Calculated properties

CdHgZn2Se4 in I-4 / r2SCAN+D3(BJ) / ΔE_f -0.65 eV/atom
vanadium silicide V3Si in P4/mmm / PBEsol / (ρλ)_ab 10.49 10⁻¹⁶ Ω m² / ρ × λ parallel to the c axis 9.076 10⁻¹⁶ Ω m²
Al4ZnGa in P4/mmm / HSE06 / volume 16.3 A^3/atom
Pt-Cu-In compound PtCuIn4 in I422 / LDA (remark: doubtful: it includes the strain energy of another functional's geometry) / ΔE_f -0.23 eV/atom
SrGa2B2O7 in R32 / EV93 / calculated band gap 4.36 eV
barium copper arsenide BaCuAs in P63/mmc / PBEsol / cell parameter a 4.287 Å / unit-cell parameter c 9.129 Å / theoretical density 6.304 g/cm³ / average nearest-neighbor distance ⟨d_NN⟩ 2.772 Å [lab value: a = 4.372 Å (X-ray diffraction)]
calcium cadmium zinc selenide CaCdZn3Se5 in Imm2 / AM05 / reciprocal of the direction-averaged inverse hole effective mass 0.794 mₑ
mercury oxide HgO2 in Pa-3 / PET-MAD-S 1.6 (machine-learned potential) / volume 13.7 A^3/atom [lab value: HgO2 (Pbca): volume 14.62 Å³/atom (diffraction)]
potassium thallium chloride K2TlCl3 in Immm, +0.5% biaxial strain in the (100) plane / LDA / volume 29.0 A^3/atom
Zr6AlC in R-3 / PBEsol / calculated band gap 0.00 eV
Nb-Pt-Al compound NbPtAl2 in P4/mmm / PET-OMAD-S (machine-learned potential) (remark: without LO-TO splitting) / highest-frequency Γ mode without LO–TO splitting 344 1/cm
Ga3PAsSb in Cm / r2SCAN / volume 23.9 A^3/atom